Task: estimate the r²SCAN result for PtRhO₃F in Pm.
Answer: formation enthalpy -0.92 eV/atom

Task: estimate the r²SCAN result for ZrCo2Ge2 in I4/mmm.
Answer: volumetric mass density 8.19 g/cm^3, crystal binding energy relative to isolated atoms 4.99 eV/atom and N(E_F) 0.49 per eV per atom

Q: What does r²SCAN give for the cadmium zinc aluminum telluride Cd₃Zn₂Al₂Te₈ in F222?
A: The volumetric mass density is 5.30 g/cm^3 and the crystal binding energy relative to isolated atoms is 2.65 eV/atom.

Q: What does GGA-PBE give for the titanium nickel arsenide Ti₂NiAs₂ in P6₃/mmc?
A: The computed band-gap energy is 0.00 eV.

Q: What does r²SCAN give for MoReRuB in Amm2?
A: The shear modulus is 90 GPa and the elastic modulus (E) is 248 GPa.

Task: estimate the r²SCAN result for Ta2ReOs in Fm-3m.
Answer: net magnetization 0.00 Bohr magnetons per atom

Q: What does HSE06 give for the potassium thorium fluoride K₂ThF₆ in P-62m?
A: The mean atomic volume is 16.2 A^3/atom.

Task: estimate the GGA-PBE result for RbPF₆ in R-3.
Answer: net magnetization 0.00 Bohr magnetons per atom

Task: estimate the r2SCAN+rVV10 result for the magnesium nickel germanide MgNiGe in P4/nmm.
Answer: mean atomic volume 15.4 A^3/atom
Measurements on MgNiGe (Pnma) find a volume of 15.25 Å³/atom (293 K, diffraction).

Q: What does r²SCAN give for the titanium chromium boride TiCrB in P-62m (nonmagnetic calculation)?
A: The formation enthalpy is -0.37 eV/atom.

Task: estimate the r²SCAN result for PbBe3O4 in P-62c.
Answer: net magnetization 0.00 Bohr magnetons per atom

Task: estimate the HSE06 result for Ba₂AuSbO₃ in I4mm.
Answer: computed minimum direct band gap 0.80 eV